DFT results

Compound & Space group & Case & experiment & Functional & Remark & Result \\
\hline
ordered In0.75Ga0.25Se & #8 & two-dimensional structure, layer number N = 1 & - & PBE+D3(BJ) & - & energy of cleavage 0.30 J/m² \\
ordered Ta1.5Nb0.5O5 & #6 & - & - & PBEsol & - & volume 17.4 Å^3/atom \\
In3Ga2AlP6 & P3m1 & Si substituting for Ga (site 1 of 2), 1 in 6 & - & PBE & - & lattice parameter a 4.064 Å; c 19.76 Å; ⟨dNN⟩ (dopant site, 4-fold coordination) 2.335 Å; relative change in volume per atom -0.090 % \\
β-gallium(III) oxide & #12 & - & smallest direct gap 4.9 eV (β, ARPES) & PBEsol & - & calculated minimum direct energy gap 1.916 eV \\
Pd3P2S8 (palladium thiophosphate) & #164 & two-dimensional structure, layer count 2 & - & PBE+D3(BJ) & - & energy of cleavage 0.45 J/m² \\
TaWMo2 & #225 & - & - & PBE & - & formation energy per atom -0.13 eV per atom \\
ThCo2As2 & P4/nmm & - & - & LDA & - & total magnetic moment per atom 0.12 μB/atom \\
In4CN3 & #221 & substitutional As on the C site, 1 of 4 replaced & - & PBEsol & - & lattice parameter a 4.743 Å; ⟨dNN⟩ (dopant site, 6-fold coordination) 2.558 Å; relative change in volume per atom 4.181 % \\
WGeSi (100) & #63 & thickness t = 9.3 Å & - & r2SCAN+rVV10 & - & electron work function 4.47 eV \\
GeFe2O4 & #141 & substitutional Al on the Ge site, 1 of 4 replaced & - & PBEsol & - & density of states within about 0.4 eV of the Fermi energy 0.443 states/eV per atom; spin polarisation near the Fermi level -97.99 %; net μ_spin per cell 33 Bohr magnetons; maximum site-projected spin moment 3.637 Bohr magnetons \\
cubic cesium lead trichloride & - & - & volume 35.22 Å³/atom (diffraction) & PET-OMAD-S (machine-learned potential) & - & volume 35.4 Å^3/atom \\
ordered AlP0.5As0.5 & #8 & - & - & RPBE+D3 & doubtful: it includes the strain energy of another functional's geometry & formation energy per atom -0.56 eV per atom \\
GeSi2N4 & #160 & neutral Ge vacancy (4-fold site), vs. pure elements, 28 atoms/cell & - & LDA & - & E_f 8.78 eV \\
4Hb-tantalum diselenide & - & two-dimensional structure, layer count 2 & - & optB86b-vdW & - & density of states within about 0.2 eV of the Fermi energy 0.680 states/eV per atom \\
MnFeTe2 (11-20) & #164 & thickness t = 8.3 Å & - & PET-OMat-S (machine-learned potential) & - & surface energy 0.47 J/m² \\
SnGe4SeTe4 & R3m & (11-20) surface, 6.3 Å film & - & PBEsol & - & VBM depth below vacuum 4.73 eV \\
1T-hafnium diselenide & - & two-dimensional structure, layer count 4 & - & HSE06@PBE & - & EA 4.73 eV \\
SiGe2N4 & #11 & - & - & WC & doubtful: it includes the strain energy of another functional's geometry & formation energy per atom -0.56 eV per atom \\
L12 TiCo3 (111) & - & thickness t = 8.2 Å & - & PBEsol & - & surface energy 2.63 J/m² \\
Ir2P (diiridium phosphide) & #225 & (111)-oriented surface, thickness t = 19.4 Å & - & PET-OMat-S (machine-learned potential) & - & surface energy 1.92 J/m² \\
D0a TaNi3 & - & - & - & r2SCAN & - & density of states within about 0.2 eV of the Fermi energy 0.590 states/eV per atom \\
Cd2Hg2SeTe3 (11-20) & #160 & thickness t = 6.9 Å & - & PET-OMAD-S (machine-learned potential) & - & surface energy 0.22 J/m² \\
zinc-blende CdTe & F-43m & (110) surface, 9.2 Å film & bulk CdTe (F-43m): band gap 1.56 eV (bulk) & HSE06@PBE & - & calculated E_gap 2.17 eV \\
Ta2N & P-31m & - & - & PBEsol & - & density of states within about 0.4 eV of the Fermi energy 0.373 states/eV per atom \\